Calculations on MoPt<sub>2</sub>Te<sub>6</sub> (#12) with PET-OMat-S (machine-learned potential) (remark: doubtful: it includes the strain energy of another functional's geometry) yield a formation energy of -0.23 eV atom⁻¹.

With GGA-PBEsol, we obtain for Ag<sub>5</sub>Tl<sub>3</sub> (#12) (remark: doubtful: the cells may differ in a second way, such as a distortion that only some of them made, so their differences needn't come from the stated change) a formation energy of 0.11 eV atom⁻¹.

With HSE, we obtain for lead carbonate (PbCO<sub>3</sub>) (#59) (in the unit cell of BaCO<sub>3</sub>) a calculated minimum vertical band gap of 4.926 eV. When unstrained PbCO3 (Pnma) is measured, the band gap is 4.4 eV.

With HSE, we obtain for H<sub>8</sub>Mn<sub>3</sub>P<sub>2</sub>O<sub>12</sub> (#14) (remark: not the ground state) an atomic volume of 9.5 A^3/atom.

Calculations on Hf<sub>6</sub>NO (#148) (under 3 GPa pressure) with GGA-PBEsol yield an atomic volume of 16.6 A^3/atom.

With GGA-PBEsol, we obtain for Ti<sub>3</sub>Rh<sub>2</sub>Cu<sub>2</sub>Al (#25) an atomic volume of 14.2 A^3/atom.

Calculations on MnPd<sub>11</sub> (#71) (ferromagnetically ordered) with mBEEF (remark: doubtful: it includes the strain energy of another functional's geometry) yield a formation energy of -0.15 eV atom⁻¹.

With GGA-PBEsol, we obtain for ordered Al<sub>0.5</sub>Ga<sub>0.5</sub>N (#156) (ordered P3m1 structure with 12% unlike-atom pairs) an E<sub>rel</sub> (reference: P3m1 ordering, 25% unlike pairs) of -0.908 meV atom⁻¹.

With r²SCAN, we obtain for HfZrSi2C4 (P3m1) (+4.5% biaxial strain in the (0001) plane, other dimensions held) an average nearest-neighbor distance of 2.017 Å, a shortest Zr–X distance (X in the first shell) of 2.158 Å and a distance from zirconium to the furthest atom in its first coordination sphere of 2.255 Å.

Calculations on Mg3Zr2TaZn3Sn3 (P-1) (P-1 order with 67% unlike pairs) with GAM yield a calculated band-gap energy of 0.00 eV.

Calculations on ordered Mg<sub>0.5</sub>Cd<sub>0.5</sub>Te (#38) with LAK yield a median photon energy of the optical transitions of 5.045 eV.

Calculations on Nb<sub>2</sub>Ru (#140) with SevenNet-l3i5 (machine-learned potential) yield an atomic volume of 17.6 A^3/atom.

Calculations on TiRu2Ni (I-4m2) with GGA-PBEsol yield a formation energy of -0.25 eV atom⁻¹.

Calculations on ZrV2Ti3Ge2Si (Amm2) with GGA-PBEsol (remark: doubtful: the average over energy may be far from the value at the Fermi level itself, and can even change the other way) yield a mean density of states in a window of roughly ±0.2 eV centred on E<sub>F</sub> of 0.522 states/eV per atom.

Calculations on Pb<sub>2</sub>ZnSnS<sub>4</sub> (#166) with PET-OMAD-S (machine-learned potential) yield a bulk modulus B<sub>0</sub> of 62 GPa.

With r²SCAN, we obtain for Fe<sub>4</sub>PtPd (#216) (FM configuration) a mean density of states in a window of roughly ±0.2 eV centred on E<sub>F</sub> of 0.475 states/eV per atom and a maximum local spin moment of 2.812 μ_B.

With r²SCAN, we obtain for CdGeCl6 (R-3) (remark: doubtful) a reciprocal of the direction-averaged inverse hole effective mass of 1.933 m0.

Calculations on Lu<sub>2</sub>ScO<sub>2</sub> (#139) with r²SCAN yield an atomic volume of 21.8 A^3/atom.

With GGA-PBEsol, we obtain for NiGe2 (Cmce) (+2% biaxial strain in the (010) plane) a calculated band-gap energy of 0.00 eV.

Calculations on LiAg<sub>2</sub>PCl<sub>6</sub> (#146) (-3% isotropic strain within the (0001) plane) with HSE06+D3 yield a calculated band-gap energy of 4.39 eV.

With vdW-DF2, we obtain for C<sub>10</sub>H<sub>15</sub>N<sub>3</sub>S<sub>8</sub> (#1) an electron effective mass of 3.17 m0.

With rVV10, we obtain for MgAgZn<sub>2</sub>Se<sub>4</sub> (#1) (remark: doubtful: it includes the strain energy of another functional's geometry) an energy relative to the I-42m ordering of -6.510 meV atom⁻¹.

With HSE, we obtain for In<sub>3</sub>Te<sub>2</sub> (#166) (under 3 GPa pressure) a calculated band-gap energy of 0.00 eV.

Calculations on RuCu<sub>8</sub> (#139) with MACE-MPA-0 (machine-learned potential) yield an elastic stiffness constant C<sub>44</sub> of 88.75 GPa, a Poisson's ratio (Hill) of 0.339, a longitudinal wave velocity of the polycrystalline aggregate of 4.847 km/s, an aggregate shear-wave velocity V<sub>S</sub> of 2.394 km/s and a θ<sub>D</sub>^el of 346.6 K.

With MACE-MPA-0 (machine-learned potential), we obtain for NpSn<sub>3</sub> (#123) (+1.5% isotropic strain within the (100) plane) an atomic volume of 26.0 A^3/atom. Measurements on unstrained NpSn3 (Pm-3m) find a volume of 24.77 Å³/atom (diffraction).

With EAM (force field), we obtain for TaNi (#221) (remark: without LO-TO splitting) a top zone-centre optical mode of 225 cm^-1.

With PBEsol+U, we obtain for RbNiO<sub>6</sub>I (#149) (under 6 GPa pressure) an atomic volume of 13.9 A^3/atom.

Calculations on AsTe (Fm-3m) (+0.5% uniaxial strain along [001]) with r2SCAN+D3(BJ) yield a mean density of states in a window of roughly ±0.2 eV centred on E<sub>F</sub> of 0.470 states/eV per atom, a ⟨v<sub>F</sub>⟩ of 16.07 10⁵ m/s, an energy difference ΔE with respect to the unstrained lattice of 0.220 meV atom⁻¹ and an axial stress under uniaxial loading (tensile positive) of 0.676 GPa.

With GGA-PBEsol, we obtain for FeCo<sub>8</sub> (#139) (uniaxial [100] strain of -1%) a mean density of states in a window of roughly ±0.2 eV centred on E<sub>F</sub> of 1.053 states/eV per atom, a spin polarization P close to the Fermi level of -68.98 %, a maximum local spin moment of 2.532 μ_B, an energy difference ΔE with respect to the unstrained lattice of 1.011 meV atom⁻¹ and an axial stress under uniaxial loading (tensile positive) of -2.990 GPa.

With GGA-PBEsol, we obtain for Sr<sub>2</sub>Pd<sub>2</sub>TeSeO<sub>12</sub> (#5) an atomic volume of 13.5 A^3/atom.

Calculations on MnPtCu<sub>2</sub> (#123) with PET-OMat-S (machine-learned potential) (remark: without LO-TO splitting) yield a top zone-centre optical mode of 232 cm^-1.

Calculations on BaPb<sub>2</sub>Te<sub>2</sub>Se (#71) with HSE yield a calculated band-gap energy of 1.72 eV.